## BaGeAs2O8 (C2/m)
mTASK results
theoretical band gap: 5.15 eV

## HfSnO4 (hafnium tin oxide) (Cmmm), +0.5% biaxial strain parallel to (001)
DD-r2SCANH results
theoretical band gap: 4.99 eV

## rock-salt CrC, -0.8% biaxial strain parallel to (110)
optB88-vdW results
volume: 8.6 Å³/atom

## WSe4 (tungsten selenide) (P4/mcc)
SCAN results
remark: doubtful: it includes the strain energy of another functional's geometry
formation energy: -0.11 eV/atom

## Cu4K4SeS3 (Imm2), -2.4% biaxial strain parallel to (010)
r2SCAN meta-GGA results
lowest optical phonon at the zone centre (negative if imaginary): 60.69 cm⁻¹

## MgYLu2O (magnesium yttrium lutetium oxide) (P4/mmm)
vdW-DF-cx results
formation energy: -1.24 eV/atom

## W3VCN (Imm2), -1.5% biaxial strain in the (010) plane
r2SCAN meta-GGA results
density of states within about 0.2 eV of the Fermi level: 0.369 states/eV per atom
energy relative to the unstrained cell: 13.33 meV/atom
mean in-plane stress, positive in tension: -12.50 GPa

## intermetallic Nb3Ni2 (I4/mmm)
MACE-MPA-0 (machine-learned potential) results
elastic constant C44: 69.63 GPa
Poisson's ratio (Hill average): 0.331

## InGaAl2P4 (indium gallium aluminum phosphide) (Cm), -4.5% biaxial strain parallel to (001)
HSE06 hybrid DFT results
theoretical smallest direct gap: 2.182 eV

## GaCdAsTe (R3m)
MACE-MPA-0 (machine-learned potential) results
volume: 30.0 Å³/atom

## KAuF6 (R-3m)
r2SCAN meta-GGA results
density: 4.804 g/cm³
mean distance to the nearest neighbour: 2.029 Å
lattice constant c: 7.256 Å
expt.: a = 7.496, c = 7.315 Å (diffraction)

## Fr3CsPt2H4 (francium cesium platinum hydride) (Amm2), +3% biaxial strain in (100), no Poisson relaxation
r2SCAN+SOC results
energy relative to the unstrained cell: 5.022 meV/atom
mean in-plane stress, positive in tension: 0.883 GPa